Calculated properties

1. BaCuGe2 (R-3m): MS2 average volume per atom 23 A^3/atom
2. SrAuIn2Ge (I4mm, no. 107): r²SCAN+SOC average volume per atom 24 A^3/atom
3. Rb3K2AgBi2 (R-3m, no. 166): r2SCAN average volume per atom 41 A^3/atom
4. Mg3Ir2RuIn3 (P-62m, no. 189): r2SCAN average volume per atom 18 A^3/atom
5. CsInBr2 (R-3m), +1.5% biaxial strain in the (0001) plane: mBEEF average volume per atom 45 A^3/atom
6. GaB2As2Sb (P3m1, no. 156): sX-LDA average volume per atom 17 A^3/atom
7. CdZn2Se3 (P3m1, no. 156), at 4.5 GPa: LDA average volume per atom 22 A^3/atom
8. Ti5Si (Cmmm, no. 65): r²SCAN+SOC average volume per atom 16 A^3/atom
9. LaCu4Pd (F-43m, no. 216): LDA average volume per atom 14 A^3/atom
10. MgCdRh2Ge (Cm, no. 8): PBEsol average volume per atom 17 A^3/atom
11. Rb2LiIrBr6 (P-3m1, no. 164): PBEsol average volume per atom 30 A^3/atom
12. Na2Ag2Br3I (P4/mmm): PBE0 average volume per atom 27 A^3/atom
13. potassium lutetium sulfide (P-3m1, no. 164): PBEsol average volume per atom 24 A^3/atom; vs experiment: KLuS2 (R-3m): volume 24.61 Å³/atom (301 K, diffraction)
14. WTi2C2Si (P6_3/mmc, no. 194): LDA average volume per atom 12 A^3/atom
15. Ti3Nb (Amm2, no. 38): PET-OMat-S (machine-learned potential) (remark: doubtful: it relaxed to a cell whose proportions differ from the given one's by over 8%) average volume per atom 18 A^3/atom
16. Au3Zn (P4/mmm, no. 123): HSE12 average volume per atom 17 A^3/atom; vs experiment: Au3Zn (Cmce): volume 16.26 Å³/atom (diffraction)
17. 4H-zinc sulfide, at 7.5 GPa: PBEsol average volume per atom 18 A^3/atom; vs experiment: ZnS (4-layer polytype, P63mc) at ambient pressure: volume 19.81 Å³/atom (diffraction)
18. sodium fluoride (P6_3/mmc, no. 194): PBEsol average volume per atom 15 A^3/atom; vs experiment: NaF (Fm-3m): volume 12.49 Å³/atom (341 K, diffraction)
19. W2RhCo (I4/mmm, no. 139): HSE06 average volume per atom 14 A^3/atom
20. MgInNO (Pmc2_1, no. 26): HSE06 average volume per atom 14 A^3/atom
21. W3Mo5 (C2): r²SCAN+SOC average volume per atom 16 A^3/atom
22. FrLuSe2 (R-3m, no. 166): MS0 average volume per atom 32 A^3/atom
23. CdZnGe2Sb4 (I-4): PET-OMat-S (machine-learned potential) average volume per atom 31 A^3/atom
24. BaLaAgS3 (Cmcm, no. 63), +3% uniaxial strain along [001]: HSE06 average volume per atom 27 A^3/atom
25. VCo5 (Cmmm, no. 65): PBEsol (remark: doubtful) average volume per atom 10 A^3/atom
26. La2GaSi3 (Pmm2): mBEEF average volume per atom 22 A^3/atom
27. Sc2S2Se (Immm): optB88-vdW average volume per atom 23 A^3/atom
28. SrNiF6 (R-3m, no. 166), -4.5% biaxial strain in the (11-20) plane: r2SCAN average volume per atom 11 A^3/atom; vs experiment: unstrained SrNiF6 (R-3m): volume 12.02 Å³/atom (diffraction)
29. PtNiCu2 (P4/mmm): r2SCAN average volume per atom 12 A^3/atom
30. La4NiPt3Si4 (C2), at 1 GPa: PBEsol average volume per atom 21 A^3/atom
31. Fr3CsPt2H4 (Amm2, no. 38): HISS average volume per atom 28 A^3/atom
32. Ir2PdPtO8 (Immm, no. 71): PBEsol average volume per atom 11 A^3/atom